DFT results

DFT (PBEsol) predicts that MnRuPtAl in F-43m has an enthalpy of formation of -0.51 eV per atom.

DFT (LDA) predicts that CaTlSbBr3Cl3 in P1 (remark: doubtful: it includes the strain energy of another functional's geometry) has an enthalpy of formation of -1.46 eV per atom.

hybrid DFT (HSE06) gives Li2HgSiSSe3 in Cm a calculated direct band gap of 2.410 eV.

MACE-MPA-0 (machine-learned potential) gives Au2CuPSe4 in I-4 a V/N of 23.7 A^3/atom.

DFT (LDA) predicts that Sr4O2IBr3 in Cm (remark: doubtful: it includes the strain energy of another functional's geometry) has an enthalpy of formation of -2.67 eV per atom.

GAM predicts that alpha-PbO2 (+3.6% [001]/[100] shear strain) has a minimum optical phonon frequency ω_min at the Γ point (imaginary modes negative) of 77.99 cm⁻¹.

r2SCAN+D3(BJ) predicts that Hf2ZrSnSe8 in P3m1 has a V/N of 25.6 A^3/atom.

DFT (r2SCAN) gives Ru2NiAl3 in P-3m1 (biaxial ε∥ = +4.5%, (0001) plane) a (0001) out-of-plane strain of -2.051 %.

hybrid DFT (HSE06) gives W6SiAs in Pm-3 a minimum optical phonon frequency ω_min at the Γ point (imaginary modes negative) of 92.04 cm⁻¹.

r2SCAN+rVV10 predicts that Ba2SrMn2O8 in R-3m (-0.75% biaxial strain in the (0001) plane) has a highest spin moment of any atom of 1.535 Bohr magnetons, an elastic strain energy of 0.736 meV/atom and a mean in-plane normal stress in the tension-positive convention of -1.083 GPa.

DFT (r2SCAN) predicts that Cd6ZnTe7 in R3m has a directionally averaged hole effective mass (harmonic mean) of 0.227 m₀.

PET-MAD-S 1.6+D3(BJ) (machine-learned potential) predicts that P2Te3 in C2/m has an enthalpy of formation of 0.12 eV per atom.

DFT (PBEsol) predicts that CoAg4Sn in C2/m has a V/N of 16.5 A^3/atom.

DFT (PBEsol) predicts that Rb2CdZnAs2 in P-6m2 has a bulk modulus B0 of 30 GPa.

DFT (r2SCAN) gives YSc2In2N5 in Cm (biaxial ε∥ = +1.5%, (001) plane) (remark: without LO-TO splitting) a highest phonon wavenumber at q = 0 (without LO–TO splitting) of 608 cm⁻¹.

hybrid DFT (HSE06) gives GaAlBiSb in Cc (+1.5% [001]/[010] shear strain) a calculated Eg of 0.38 eV.

DFT (LDA) predicts that Y2RhCdAl4 in Amm2 (remark: doubtful: it includes the strain energy of another functional's geometry) has an enthalpy of formation of -0.60 eV per atom.

rev-vdW-DF2 predicts that ZrNiCuAl in F-43m ((001) in-plane biaxial strain of +1.5%, no out-of-plane cell relaxation) has an average DOS within approximately ±0.2 eV of the Fermi level of 0.467 states/eV per atom, a mean Fermi speed of 3.700 10⁵ m/s, an elastic strain energy of 5.984 meV/atom and a mean in-plane normal stress in the tension-positive convention of 4.365 GPa.

DFT (PBEsol) predicts that AlN in P42/mnm (-2% biaxial strain in the (110) plane) (remark: without LO-TO splitting) has a highest phonon wavenumber at q = 0 (without LO–TO splitting) of 839 cm⁻¹. When AlN (F-43m) is measured, the highest zone-centre phonon is 646 cm⁻¹ (film, infrared spectroscopic ellipsometry).

r2SCAN+rVV10 gives MnReGa2Si2 in Imma (remark: doubtful: it includes the strain energy of another functional's geometry) a mixing enthalpy with respect to P4/nmm ReGaSi and P4/nmm MnGaSi of 25.60 meV/atom.

r2SCAN+rVV10 predicts that Hf3Ru2Ni in P4/mmm has a V/N of 16.4 A^3/atom.

r2SCAN+rVV10 predicts that NbMo2Se2Te4 in P3m1 (under an applied pressure of 3 GPa) has a relative volume variation of -6.540 %.

DFT (r2SCAN) gives Pd2AuZn3 in P4/mmm (biaxial ε∥ = +1%, (001) plane) a minimum optical phonon frequency ω_min at the Γ point (imaginary modes negative) of 59.59 cm⁻¹.

DFT (r2SCAN) gives Sc2AlN3 in Immm ([001] axis strained uniaxially by -0.5%) an elastic strain energy of 0.407 meV/atom and a σ (uniaxial, tension positive) of -2.211 GPa.